DFT results

| crystal | symmetry | system | experiment | theory | remark | result |
|---|---|---|---|---|---|---|
| AlB2-type CrB2 | P6/mmm | - | a = 2.969, c = 3.066 Å (θ, AlB2 type), density = 5.2 g/cm³ (ceramic, bulk density) | r2SCAN | - | lattice constant a 2.981 Å; lattice constant c 3.056 Å; density 5.198 g/cm³; mean distance to the nearest neighbour 1.915 Å; shortest distance from Cr to its first shell of neighbours 2.302 Å; longest distance from Cr to its first shell of neighbours 2.302 Å |
| tetragonal SrMg6Y | No. 123 | - | - | r2SCAN+SOC | - | volume 27.7 Å³ per atom |
| trigonal CdZnSSe | No. 156 | -1.6% equibiaxial strain in (0001) | Cd0.5Zn0.5S0.5Se0.5 (wurtzite, P63mc): band gap = 2.45 eV (film, 300 K, optical transmission) | HSE06 | - | calculated smallest direct gap 2.164 eV; energy relative to the unstrained cell 4.345 meV/atom; mean in-plane stress, positive in tension -1.817 GPa |
| ZrAuIn | F-43m | - | - | PBEsol on HSE06 bands+SOC | doubtful | hole mobility at 300 K (mean over directions) 68.94 cm²/(V s) |